First-principles data

* (0001)-oriented hcp zinc metal surface: r2SCAN+rVV10 work function 4.17 eV [experiment: work function 4.4 eV (single crystal, (0001) face, photoemission)]